Sc2SeO5 (space group Aem2) by r²SCAN+rVV10 -> computed E_g (direct) 3.985 eV
BaCrO4 (space group I41/a) by LDA -> computed E_g (direct) 2.775 eV; vs measured: BaCrO4 (Pnma): band gap 2.6 eV
HfMo4Ta3 (space group No. 123) by r²SCAN -> volume per atom 17.0 Å3/atom
Al4CoGd (space group No. 63) by PET-OMat-S (machine-learned potential) -> G_VRH 56.79 GPa, aggregate Young's modulus Y (VRH) 140.1 GPa, polycrystalline Poisson's ratio ν (Hill average) 0.233, v_L (polycrystal) 5.633 km s⁻¹, polycrystalline transverse sound velocity 3.323 km s⁻¹, elastic-constant Debye temperature T_D 422.7 K
AsTeU (space group No. 129), biaxially strained by +3% in the (001) plane by MS0 -> density of states within about 0.2 eV of the Fermi energy 1.039 states/eV per atom, spin polarisation of the electronic states near the Fermi level 82.30 %, maximum local spin moment 2.351 μB, energy relative to the unstrained structure 14.94 meV/atom, average of the two in-plane principal stresses (tension taken as positive) 3.251 GPa; vs measured: unstrained AsTeU (I4/mmm): ordered moment 1.29 μB (for U, neutron diffraction)
ScSn4Ta2 (space group No. 139) by PBEsol -> computed band gap 0.00 eV
NiO2 (space group No. 136) by MS0 -> net spin moment 0.01 μB/atom
Cu3Pb (space group No. 166) by EAM (force field) -> K_0 176 GPa
Fe5Ni6Pd (space group No. 65) by PBEsol -> length of lattice vector a 3.532 Å, unit-cell edge length b 10.65 Å, lattice parameter c 7.100 Å, mass density 9.172 g/cm³, ⟨d_NN⟩ 2.468 Å, shortest Ni–neighbor distance in the first coordination shell 2.454 Å
F (space group No. 12) by HSE06+D3(BJ) -> computed band gap 6.56 eV
Cd3MgS3Te (space group No. 156) by PET-OMat-S (machine-learned potential) -> G_VRH 16.16 GPa, aggregate Young's modulus Y (VRH) 43.45 GPa, C11 69.20 GPa, C12 37.80 GPa, C13 31.92 GPa, C33 77.28 GPa
Sc5Cu4Al (space group P4/mmm) by r²SCAN -> density of states within about 0.2 eV of the Fermi energy 0.650 states/eV per atom, G_VRH 45.65 GPa, aggregate Young's modulus Y (VRH) 117.5 GPa, C11 133.7 GPa, C12 66.70 GPa, C13 74.81 GPa
Cu2Pt4S3Se3 (space group No. 156) by PBEsol -> density of states within about 0.4 eV of the Fermi energy 0.369 states/eV per atom
corundum-type Mg4Ta2O9 (space group P-3c1), -0.75% biaxial strain in the (0001) plane by MACE-MPA-0 (machine-learned potential) -> volume per atom 11.1 Å3/atom; vs measured: unstrained Mg4Ta2O9 (P-3c1): volume 10.82 Å³/atom (diffraction)
Cs3MoO3Cl3 (space group R3) by HSE06 -> computed E_g (direct) 4.796 eV
Mo2Se6Ta (space group No. 8), biaxially strained by -2.4% in the (001) plane by rev-vdW-DF2 -> density of states within about 0.2 eV of the Fermi energy 0.472 states/eV per atom, energy relative to the unstrained structure 16.12 meV/atom, average of the two in-plane principal stresses (tension taken as positive) -5.237 GPa
CeNiSi (space group No. 194) by PBEsol -> volume per atom 18.0 Å3/atom
HfCuGe (space group P63/mmc) by PET-OMat-S (machine-learned potential) -> E_f -0.44 eV atom⁻¹
Ag4Ge2S4TeSe (space group Cm), +1% biaxial strain in the (001) plane by PBEsol (remark: doubtful: the gap is so narrow that the bands may be inverted) -> conduction-band effective mass 0.07 m₀
Ga3Ir2RuSc3 (space group No. 189) by r²SCAN -> length of lattice vector a 7.327 Å, lattice parameter c 3.204 Å, mass density 9.248 g/cm³, ⟨d_NN⟩ 2.669 Å
AlPd2 (space group No. 194) by LDA -> density of states within about 0.2 eV of the Fermi energy 0.276 states/eV per atom
C28H30O2S2 (space group No. 2), pressure: 3 GPa by r²SCAN+D3(BJ) (remark: without LO-TO splitting) -> highest-frequency Γ mode without LO–TO splitting 3231 1/cm
MgAg2Mn2O6 (space group R-3) by PBEsol+DMFT -> maximum dynamically screened moment of a d shell in the paramagnetic state 2.965 μB, largest instantaneous d-electron local moment 3.163 μB
Cs2F5KOSn (space group No. 107), uniaxial [110] strain of -2.4%, laterally clamped by PBEsol -> computed band gap 3.02 eV
Au (space group No. 225), biaxially strained by +0.75% in the (111) plane by r²SCAN -> length of lattice vector a 4.129 Å, mass density 18.59 g/cm³, ⟨d_NN⟩ 2.900 Å, shortest Au–neighbor distance in the first coordination shell 2.900 Å, first-shell Au bond distance (max.) 2.940 Å, perpendicular strain ε_⊥ along the (111) normal -1.304 %; vs measured: unstrained Au (fcc, Fm-3m): a = 4.078 Å (298 K), density 19.32 g/cm³ (273 K)
CaCs2Mn2Te4 (space group No. 12), biaxially strained by +2.4% in the (010) plane by CAM-B3LYP -> computed E_g (direct) 5.546 eV, maximum local spin moment 4.431 μB
CaPt2GaPb (space group P4/nmm), -1.6% biaxial strain in the (001) plane by r²SCAN -> length of lattice vector a 4.151 Å, lattice parameter c 12.13 Å, mass density 11.24 g/cm³, ⟨d_NN⟩ 2.748 Å, shortest Ga–neighbor distance in the first coordination shell 2.544 Å, first-shell Ga bond distance (max.) 2.544 Å
Pd2Ta3 (space group No. 139), biaxially strained by +1.5% in the (100) plane by r²SCAN -> computed band gap 0.00 eV
AgAs3Ca2Ni4 (space group No. 115) by r²SCAN+rVV10 -> density of states within about 0.2 eV of the Fermi energy 0.510 states/eV per atom
Mn2Se3 (space group No. 148) by PBEsol -> volume per atom 17.6 Å3/atom
IrPd4RuSi3 (space group No. 38) by optB86b-vdW (remark: doubtful: it includes the strain energy of another functional's geometry) -> E_f -0.50 eV atom⁻¹
In2Te3 (space group No. 44) by vdW-DF-C09 -> E_f -0.24 eV atom⁻¹; vs measured: In2Te3 (F-43m): formation enthalpy -47 kcal/mol (298 K)